How well do first-principles methods describe CaSb4O4(SO4)2(OH)2·2H2O (C2/c)?

Volume: calculated: r²SCAN+rVV10 11.8 Å³/atom | measured: 12.06 Å³/atom (diffraction)
Density: calculated: r²SCAN+rVV10 4.14 g/cm³ | measured: 4.06 g/cm³ (peretaite, from X-ray cell); 3.8 g/cm³ (peretaite); 4 g/cm³ (peretaite, measured specific gravity)